Computed values

| compound | symmetry | case | theory | result | expt. |
|---|---|---|---|---|---|
| Lu2 O5 Se1 | Aem2, No. 39 | - | r²SCAN+D3(BJ) | mass per unit volume 7.783 g/cm3; average nearest-neighbour interatomic distance 1.897 Å; unit-cell parameter a 10.53 Å; cell length b 15.65 Å; unit-cell parameter c 5.272 Å; first-shell ⟨d⟩ at the Lu site 2.133 Å | - |
| Co1 Ni1 Pt2 | P1̄, No. 2 | - | r2SCAN meta-GGA | atomic volume 13.2 A^3/atom | - |
| Cu2 Se3 Si1 | Cc, No. 9 | - | r2SCAN meta-GGA | unit-cell parameter a 6.677 Å; cell length b 11.73 Å; unit-cell parameter c 6.679 Å; mass per unit volume 5.247 g/cm3; average nearest-neighbour interatomic distance 2.321 Å; conventional unit cell angle β 108.4 deg | a = 6.669, b = 11.797, c = 6.633 Å (single crystal, single-crystal X-ray diffraction, on the paper's own axes), density 5.15 g/cm³ (β, monoclinic) |
| Cd1 Cs4 Ge2 Zn1 | C2/m, No. 12 | biaxial ε_∥ = -3%, (001) plane | r²SCANh | theoretical E_gap 1.07 eV | - |